crystal	space group	system	functional	remark	work function φ [eV]	experimental value
monoclinic RuCuAl<sub>4</sub>	P2<sub>1</sub>/m	(100) slab, 12.4 Å slab	PBEsol	-	4.54	-
TiTaS2	Imm2	(100) surface, 6.6 Å film	PBEsol	-	3.88	-
rhombohedral AuBiAsBr	R3m	2D form, 3-layer	revPBE+D3(BJ)	doubtful	5.35	-
TaS<sub>2</sub>	-	Se substituting for S (SeS) in a sheet, site fraction 1/24	PBEsol	-	5.09	-
VSe<sub>2</sub>	-	As substituting for Se (As<sub>Se</sub>) in a sheet, As doping level: 4.17%	PBEsol	doubtful	5.08	-
monoclinic TiPdSi<sub>2</sub>	P2<sub>1</sub>/m	(010) slab, 7.0 Å slab	PBEsol	-	4.55	-
orthorhombic HfWCo<sub>2</sub>Si<sub>2</sub>	Pmc2<sub>1</sub>	(010) slab, 21.2 Å slab	PBE	-	3.85	-
WMo	-	(010) film, about 9 Å thick ({110} on the underlying cubic axes)	PBE	-	4.70	-
Ti2CN	R-3m	(10-10) surface, 5.2 Å film	r2SCAN	-	4.02	-
cubic CaHfIrZn	F-43m	(110) slab, 9.4 Å slab	PBEsol	-	3.17	-
TiSn<sub>2</sub>Se<sub>6</sub>	-	2D form	PBE	-	5.71	-
RuNiSi<sub>4</sub>	-	(101)-oriented film, ~13 Å slab cut parallel to {111} of the cubic parent structure, with Al occupying the outermost Si sites	vdW-DF-cx	-	4.41	-
D019 MoCo<sub>3</sub>	-	(10-10) slab, 8.8 Å slab	r2SCAN+rVV10	doubtful	4.59	-
NbMoS4	Cm	sheet, 3 layers	r2SCAN	-	6.25	-
orthorhombic ordered PdGe<sub>0.5</sub>Si<sub>0.5</sub>	Pmn2<sub>1</sub>	(100) slab, 3.4 Å slab	PBE	-	4.60	-
monoclinic Sb<sub>4</sub>As<sub>3</sub>Br<sub>3</sub>	C2/m	2D form, 1-layer slab	LDA	-	5.17	-
MoSSe	-	As substituting for S (AsS) in a sheet, As doping level: 8.33%	PW91	doubtful	5.24	-
B20 MnSi	-	(001) slab, 8.9 Å slab	PBEsol	-	4.34	-
orthorhombic C	Fmmm	2D form, 5-layer	PBE0	-	4.35	C (graphene monolayer, P63/mmc): work function = 4.65 eV (monolayer, ultraviolet photoemission spectroscopy)
orthorhombic NbW	Cmmm	(010) slab, 11.2 Å slab	WC	-	4.70	-
FeB-type TiSi	Pnma	(100) surface, 9.7 Å film	vdW-DF-C09	-	2.80	-
rhombohedral HfZrCN	R3m	(11-20) slab, 6.5 Å slab	PBEsol	-	3.44	-
HfMoN2	P-6m2	(11-20) surface, 5.9 Å film	PBEsol	-	4.00	-
HfZrTaSe6	-	neutral Se vacancy (next to 2 Ta and 1 Zr) in a sheet, 27-atom cell	r2SCAN	-	4.93	-
FeCoB	Fmmm	(110) surface, 7.1 Å film	LDA	-	4.62	-
NbGe2	P6222	(0001) surface, 11.4 Å film	PBE	-	4.24	-
MoSTe	-	P substituting for S in a sheet, 25% P	PBEsol	doubtful	4.40	-
orthorhombic PtSi	Pnma	(001) slab, 11.9 Å slab	PBEsol	-	4.78	PtSi (Pnma): work function = 5.4 eV (300 K)
orthorhombic AlB<sub>2</sub>N<sub>2</sub>P	Imm2	(100) slab, 6.4 Å slab	PBEsol	-	4.32	-
BiSbSeTe<sub>2</sub>	-	Ti substituting for Bi (TiBi) in a sheet, site fraction 1/4	PBE	doubtful	4.12	-
rhombohedral Ru<sub>4</sub>Co<sub>3</sub>	R-3m	(11-20) slab, 6.5 Å slab	r2SCAN	doubtful	4.51	-
monoclinic CoNiB<sub>2</sub>	P2<sub>1</sub>/m	(100) slab, 3.7 Å slab	PBEsol	-	5.18	-